* CaPb<sub>2</sub>Br<sub>6</sub>, neutral missing bromine atom (next to 1 Ca and 2 Pb) in a sheet, 27-atom cell: r2SCAN total spin magnetic moment of the cell 1 μB, maximum atom-resolved spin moment 0.182 μB
* In6AlSb7 [P1], neutral In vacancy (site 4 of 6), 28-atom cell, from the pure elements: OFR2 (remark: doubtful: it includes the strain energy of another functional's geometry) defect formation energy 2.66 eV
* Ba3Si2As4 [C2/c], Sb substituting for As (next to 2 Si), 1 in 16: r2SCAN ΔE<sub>sub</sub> 0.62 eV
* Au3Sb2 [R-3m], Pb substituting for Sb, 1 in 14: HSE06 electronic DOS in a window of about ±0.4 eV centered on the Fermi energy 0.371 states/eV per atom
* Be<sub>2</sub>Zn<sub>4</sub>TeSe<sub>5</sub> [Cm]: r2SCAN hole effective mass m<sub>h</sub>* harmonically averaged over directions 0.339 m_0, arithmetic mean of the Voigt and Reuss shear moduli 33.14 GPa, Young's modulus (Voigt–Reuss–Hill average) 85.00 GPa, energy relative to the composition-weighted average of BeZn<sub>2</sub>Te<sub>3</sub> and BeZn<sub>2</sub>Se<sub>3</sub> in their P3m1 forms 32.43 meV/atom, ν<sub>H</sub> 0.282, v<sub>L</sub> (polycrystal) 4.640 km/s
* CrGeO<sub>4</sub> (110) surface [I4<sub>1</sub>md], 4.4 Å film: PBEsol IP 6.49 eV
* MoCuAl4 [P4/mmm], V substituting for Mo, 1 in 4: PBEsol (remark: doubtful) total spin magnetic moment of the cell 0.310 μB
* Sn<sub>2</sub>Ge<sub>3</sub>SiN<sub>8</sub> [Imm2], neutral silicon-on-germanium antisite (4-fold site), 28-atom cell, from the pure elements: MACE-MPA-0 (machine-learned potential) defect formation energy -1.86 eV
* Ta2Al3 [Fdd2], (100) surface, 6.8 Å film: r2SCAN mean nearest-neighbour distance 2.669 Å, slab thickness between the outermost nuclei 6.049 Å, shortest interatomic distance 2.562 Å
* red lead (Pb<sub>3</sub>O<sub>4</sub>): MN12-SX calculated widest band gap in the vicinity of the Fermi level 2.290 eV, calculated energy gap between occupied and unoccupied states 2.290 eV [measured: band gap 2.1 eV (powder, optical)]
* In<sub>4</sub>P<sub>3</sub>As (11-20) surface [P3m1], 10.5 Å film: HISS conduction band minimum below the vacuum level 3.71 eV
* Ba2NiSbO6 [Fm-3m]: HSE06 electronic DOS in a window of about ±0.4 eV centered on the Fermi energy 0.146 states/eV per atom
* TlOCl [Pmmn]: HSE06+D3 calculated min. direct gap 2.363 eV
* CeRuAsO [P4/nmm]: HSE06 maximum atom-resolved spin moment 0.913 μB
* YNi4Ga2Al [R-3m]: PBEsol atomic volume 14.0 Å³/atom
* PdAg<sub>8</sub> [I4/mmm], neutral missing silver atom (next to 11 Ag and 1 Pd), 27-atom cell: r2SCAN+rVV10 electronic DOS in a window of about ±0.4 eV centered on the Fermi energy 0.241 states/eV per atom
* SrAgZnSi<sub>2</sub> (100) surface [I-4m2], 4.3 Å film: HSE06 calculated band gap E<sub>g</sub> 0.00 eV
* AlGaSi2O6 [P31m]: r2SCAN atomic volume 11.4 Å³/atom
* ScFe<sub>4</sub>Ga<sub>4</sub>Al<sub>4</sub> [I4/mmm]: LDA electronic DOS in a window of about ±0.4 eV centered on the Fermi energy 0.625 states/eV per atom, spin polarisation near the Fermi level -21.23 %, maximum atom-resolved spin moment 1.231 μB
* BaZnO2 [Pna21], (100) surface, 6.3 Å film: HSE06 γ<sub>surf</sub> 0.41 J m⁻²
* chalcopyrite AgInTe<sub>2</sub>, lutetium replacing indium, 1 in 8: SOGGA ΔE<sub>sub</sub> -1.41 eV
* LiTlZnSe<sub>2</sub> [P3m1], indium replacing thallium, 11.1% In: r2SCAN+rVV10 lattice parameter along the a axis 4.134 Å, cell length c 7.924 Å, average bond length at the dopant site (9 nearest neighbors) 3.397 Å, change in average atomic volume 0.020 %
* Ti<sub>6</sub>Ta<sub>2</sub>Mo (0001) surface [P-3], 8.4 Å film: N12 work function Φ 3.05 eV
* SmCoGe, thin film exposing the (100) face, about 11 Å thick, with Sn for the outermost Ge: PBEsol (remark: doubtful) calculated band gap E<sub>g</sub> 0.00 eV